Compound; Symmetry; Case; Functional; Average volume per atom [Å³ per atom]; measured
SiO2; P6222; +0.8% uniaxial strain along [0001]; non-SCC DFTB (tight binding); 13.0; unstrained SiO2 (P6222): volume 13.23 Å³/atom (diffraction)